rhombohedral WTi₅ZrN₇ (space group R3m, no. 160) by SevenNet-l3i5 (machine-learned potential) => volume 10 Å³ per atom
tetragonal LaAlO (space group P4/nmm, no. 129) by PET-OMat-S (machine-learned potential) => volume 23 Å³ per atom
Sr2PtCu (space group P63/mmc) by r²SCAN+SOC => volume 32 Å³ per atom
rhombohedral SrCaS₂O₈ (space group R3̄, no. 148) by r²SCAN => volume 13 Å³ per atom
Zr6RuSe (space group P-1) by r²SCAN => volume 22 Å³ per atom
monoclinic Zr₂S₃ (space group C2/m, no. 12) by r²SCAN => volume 21 Å³ per atom
monoclinic Pt₂Ni₃B₂ (space group C2/m, no. 12), at 1.5 GPa by GGA-PBEsol => volume 10 Å³ per atom
cubic perovskite CsMgF₃, started as P4/mbm by PET-MAD-S 1.6 (machine-learned potential) => volume 15 Å³ per atom
gamma-InSe (space group R3m), -2% uniaxial strain along [1-100] by HSE06+D3 => volume 30 Å³ per atom
CsInBiH (space group P3m1), -1% biaxial strain in the (0001) plane by r²SCAN => volume 33 Å³ per atom
hexagonal BaPt₂Ge (space group P6₃/mmc, no. 194) by HSE => volume 24 Å³ per atom
hexagonal ScPO₄ (space group P6₂22, no. 180) by r²SCAN => volume 18 Å³ per atom [measured: ScPO4 (I41/amd): volume = 10.43 Å³/atom (diffraction)]
tetragonal Nb₄Mn (space group I4/m, no. 87) by r²SCAN+rVV10 => volume 16 Å³ per atom
Hg3Zn3SSe5 (space group P3m1) by GGA-PBEsol => volume 25 Å³ per atom
Cd3AlGa2Bi3Te3 (space group Cc) by PET-MAD-S 1.6 (machine-learned potential) => volume 34 Å³ per atom
tetragonal Nb₄O₅ (space group P4₂/nmc, no. 137), +1.2% biaxial strain in the (100) plane by r²SCAN => volume 12 Å³ per atom [measured: unstrained Nb4O5 (P42/nmc): volume = 11.83 Å³/atom (diffraction)]
rhombohedral ordered Ge₁.₅Si₀.₅C₃ (space group R3m, no. 160) by vdW-DF2 => volume 12 Å³ per atom
SrPdCuAsSb (space group P4/nmm) by GGA-PBEsol => volume 20 Å³ per atom
rhombohedral KScBi₂O₆ (space group R3, no. 146) by TM => volume 15 Å³ per atom
orthorhombic Au₁₂Sn₃Sb (space group Fmm2, no. 42) by GGA-PBEsol => volume 19 Å³ per atom
trigonal WSn₃S₂Se₆ (space group P3m1, no. 156) by rev-vdW-DF2 => volume 23 Å³ per atom
rhombohedral SrTl₂Se₂O₈ (space group R3̄m, no. 166) by SevenNet-0 (machine-learned potential) => volume 18 Å³ per atom
ScS (space group P63/mmc) by r²SCAN+rVV10 => volume 18 Å³ per atom [measured: ScS (Fm-3m): volume = 17.23 Å³/atom (diffraction)]
monoclinic MgSn₂ZnTe₄ (space group P2/m, no. 10) by GGA-PBEsol => volume 28 Å³ per atom